{"formula": "scandium copper telluride (ScCuTe2)", "sg": "P3m1, #156", "case": "(11-20) slab, t_film = 8.5 Å", "xc": "HSE03", "calculated band gap [eV]": 1.62}
{"formula": "B2 NiAl(110) surface", "sg": "Pm-3m, #221", "case": "t_film = 12.3 Å", "xc": "PBE", "work function [eV]": 4.78, "measured": "work function 4.81 eV (CsCl structure (B2), (110) face, photoemission low-energy cutoff)"}
{"formula": "N-phase NaNbO3(11-20) surface", "case": "t_film = 10.8 Å", "xc": "LDA", "electron affinity [eV]": 4.23}
{"formula": "hafnium titanium oxide (HfTiO4)", "sg": "I41md, #109", "case": "(110) slab, t_film = 4.7 Å", "xc": "PW91", "calculated smallest direct gap [eV]": 3.781}
{"formula": "gallium phosphide (GaP)", "sg": "R-3m, #166", "case": "neutral gallium self-interstitial, simulation box of 28 atoms", "xc": "PBE", "calculated widest gap near the Fermi level [eV]": 0.610, "calculated gap between filled and empty levels [eV]": 0.000, "measured": "undoped GaP (F-43m): band gap 2.26 eV (300 K)"}
{"formula": "AlBAs2", "sg": "I212121", "case": "neutral B-on-As antisite (site 1 of 3), 32-atom cell", "xc": "r2SCAN", "remark": "doubtful: the k-mesh, or the interpolation on it, may be too coarse", "calculated widest gap near the Fermi level [eV]": 0.489}
{"formula": "WMo3C4", "sg": "P63/mmc", "case": "O substituting for C (next to 6 Mo), 1 in 16", "xc": "PW91", "density of states within about 0.4 eV of the Fermi level [states/eV per atom]": 0.306}
{"formula": "barium nickel selenide (BaNiSe2)", "sg": "R-3m, #166", "xc": "PBEsol", "largest spin moment on one atom [μB]": 1.112}
{"formula": "cobalt zinc silicide (Co3ZnSi5)", "sg": "P3m1, #156", "xc": "PBE", "elastic constant C33 [GPa]": 185.5, "elastic constant C44 [GPa]": 50.85}
{"formula": "tantalum tungsten selenide (TaWSe4)", "sg": "P-6m2, #187", "case": "indium incorporated on the tungsten sublattice, substituted fraction x = 1/4", "xc": "PBE+D3(BJ)", "lattice constant a [Å]": 3.427, "lattice constant c [Å]": 12.60, "mean distance from the doped site to its 6 nearest neighbours [Å]": 2.700, "change in volume per atom [%]": 3.633}
{"formula": "BiInSb2Te6", "sg": "Imm2, #44", "case": "neutral tellurium vacancy (site 5 of 6), relative to the pure elements, supercell of 30 atoms", "xc": "SCAN", "remark": "doubtful: it includes the strain energy of another functional's geometry", "formation energy [eV]": 1.52}
{"formula": "Bi3SbSe3Te3", "sg": "Pm, #6", "case": "2D sheet, N = 2 layers", "xc": "PBE0@PBE", "calculated band gap [eV]": 1.41}
{"formula": "TiSiC2", "sg": "P3m1, #156", "case": "indium incorporated on the silicon sublattice (site 3 of 3), doped with 16.7% indium", "xc": "PBEsol", "remark": "doubtful", "net spin moment of the cell [μB]": 0.306, "largest spin moment on one atom [μB]": 0.136}
{"formula": "Zr3GeO8", "sg": "I-42m, #121", "xc": "PBE", "formation energy [eV per atom]": -2.97}
{"formula": "Zn5Se4Te", "sg": "I-4m2", "xc": "MACE-MPA-0 (machine-learned potential)", "formation energy [eV per atom]": -0.66}
{"formula": "gallium aluminum antimonide (GaAl3Sb4)", "sg": "R3m, #160", "case": "(11-20) slab, t_film = 8.8 Å", "xc": "PBE", "electron affinity [eV]": 4.03}